Sr2HfRuO6 (space group P4/mmm, tetragonal) (at 5 GPa) was studied in DFT-PBEsol, where its net spin moment equals 0.03 μB/atom.
Ti2ZrMoC4 (space group C2/m, monoclinic) (-1.5% biaxial strain in the (001) plane, other dimensions held) was studied in DFT (LDA), where its DOS within ~0.2 eV of EF equals 0.323 states/eV per atom, its elastic strain energy equals 11.23 meV/atom and its mean in-plane stress (negative in compression) equals -12.00 GPa.
HfSnSi2O8 (space group Immm) was studied in DFT-PBEsol, where its a-axis lattice constant equals 5.879 Å, its cell parameter along the b axis equals 6.333 Å, its lattice constant c equals 6.467 Å, its ρ_calc equals 6.639 g/cm3 and its mean nearest-neighbor separation equals 1.843 Å.
Within MACE-MPA-0 (machine-learned potential), Ca3ZrCAs2 (space group P-6m2, hexagonal) (remark: without LO-TO splitting) is found to have a top zone-centre optical mode of 387 cm-1.
double perovskite La2CrFeO6 (space group R-3, rhombohedral) (-1% uniaxial strain along [0001]) was studied in DFT-PBE (remark: not the ground state), where its volume equals 12.1 Å3/atom.
1T-SnSe2 (space group P-3m1) (+2.25% uniaxial strain along [11-20], other dimensions held) was studied in PET-OMat-S+D3(BJ) (machine-learned potential), where its lowest q = 0 optical phonon frequency ν_opt (minus sign if imaginary) equals 117.1 cm-1.
gallium(III) phosphate (GaPO4) (space group I-4, tetragonal) (+3.6% uniaxial strain along [110]) was studied in DFT-PBEsol, where its elastic strain energy equals 1.590 meV/atom and its uniaxial stress (tension positive) equals 1.236 GPa.
gallium monosulfide (GaS) (space group R-3m, rhombohedral) (-1.2% biaxial strain in the (0001) plane) was studied in DFT-PBE, where its calculated lowest direct bandgap equals 1.707 eV. In the lab, GaS (3-layer polytype, R-3m) shows a band gap of 2.55 eV (film, room-temperature photoluminescence).
Within DFT-PBEsol, zinc chromite (ZnCr2O4) (space group Fd-3m, cubic) (+2.4% biaxial strain in the (001) plane) (remark: not the ground state; without LO-TO splitting) is found to have a top zone-centre optical mode of 639 cm-1. In experiments on unstrained ZnCr2O4 (cubic spinel, Fd-3m), the highest zone-centre phonon is 692 cm⁻¹ (single crystal, Raman scattering).
Within DFT-PBE, GaY2BBi4 (space group P3m1, trigonal) is found to have a ΔEf of 0.20 eV/atom.
Within vdW-DF, HfZrO4 (space group Pc) (+1.5% biaxial strain in the (100) plane) is found to have a calculated band gap of 3.79 eV.
Sc3InN4 (space group R-3m) (+2.4% uniaxial strain along [0001], other dimensions held) was studied in DFT-PBEsol, where its direction-averaged hole mass mh (harmonic mean) equals 0.395 m_e, its elastic strain energy equals 7.807 meV/atom and its uniaxial stress (tension positive) equals 9.265 GPa.
Within DFT-PBEsol, GeSn3O8 (space group P3) is found to have a ρ_calc of 3.492 g/cm3, a mean nearest-neighbor separation of 1.853 Å, an a-axis lattice constant of 5.513 Å, a lattice constant c of 10.06 Å and a mean distance between the tin site and the 4 closest atoms of 1.942 Å.
AgC12 (space group P6/mmm) was studied in vdW-DF-cx (remark: doubtful: it relaxed to a cell whose proportions differ from the given one's by over 8%), where its ΔEf equals 0.32 eV/atom.
Within DFT-PBE, cubic stannous telluride (-1.5% biaxial strain in the (001) plane) is found to have a calculated band gap of 0.00 eV. In the lab, unstrained SnTe (Fm-3m) shows a band gap of 0.3 eV (0 K).
Within WC, Ta2NbSi6 (space group C222, orthorhombic) is found to have a density of states at the Fermi energy of 0.360 states/eV per atom.